Formula & Space group & Case & Method & Result & measured \\
\hline
trigonal SnO2 (stannic oxide) & P3_221 & lattice fixed to that of TiO2 & HSEsol & calculated band gap 3.58 eV & SnO2 (P42/mnm): band gap 3.7 eV (n-type) \\
cubic SnO (stannous oxide) & F-43m & - & LDA & energy of formation -0.84 eV/atom & SnO (P4/nmm): formation enthalpy -1.481 eV/atom (298 K) \\
cubic NbO3Sr & - & lattice fixed to that of BaNbO3 & r2SCAN & density of states within about 0.2 eV of the Fermi level 0.258 states/eV per atom; shear modulus (Hill average) 79.72 GPa; Young's modulus (Hill average) 204.2 GPa; elastic constant C11 300.1 GPa; elastic constant C12 82.80 GPa; elastic constant C44 64.68 GPa & - \\
hcp copper & P6_3/mmc & - & LDA & volume 10.9 Å³/atom & Cu (Fm-3m): volume 11.81 Å³/atom (diffraction) \\